DFT results

PBEsol run on monoclinic CuF₂ (remark: in its own antiferromagnetic order) finished: net moment = 0.00 μB per atom
r2SCAN+rVV10 run on Ba2V4Te3O18 (C2/c) finished: energy of formation = -2.30 eV per atom
PBEsol run on Bi2ZnB2O7 (Pba2) finished: elastic constant C33 = 173 GPa, elastic constant C44 = 56.0 GPa, elastic constant C66 = 46.0 GPa
r2SCAN run on Mg₂Pb (Fm-3m) finished: longitudinal speed of sound = 4.02 km/s, transverse speed of sound = 2.48 km/s, Debye temperature = 273 K [measured: Debye temperature = 275 K (from elastic constants, from measured elastic constants)]
r2SCAN+D4 run on layered perovskite Sr2RuO4 (I4/mmm) finished: volume = 13.6 Å³ per atom [measured: volume = 13.63 Å³/atom (295 K, diffraction)]
HSE06 run on Cs₂NaBiCl₆ (Fm-3m) finished: calculated least direct gap = 4.84 eV
HSE06 run on corundum (Al₂O₃) finished: static permittivity = 10.0 [measured: static permittivity = 9.8 (corundum, substrate ceramic)]
HSE06 run on RbPb₂Cl₅ (P2₁/c) finished: volume = 29.4 Å³ per atom
revPBE+D3 run on AgBiP₂Se₆ (R-3) finished: energy of formation = -0.16 eV per atom
BEEF-vdW run on SeO₂ (P4₂/mbc) finished: calculated least direct gap = 3.64 eV
optB88-vdW run on 211 MAX phase Ta₂AlC (remark: without LO-TO splitting) finished: top optical phonon = 652 cm⁻¹
r2SCAN run on Ag₆Mo₁₀O₃₃ (P-1) finished: static permittivity = 19.1 [measured: static permittivity = 14 (ceramic, microwave frequency, sintered at 500 °C)]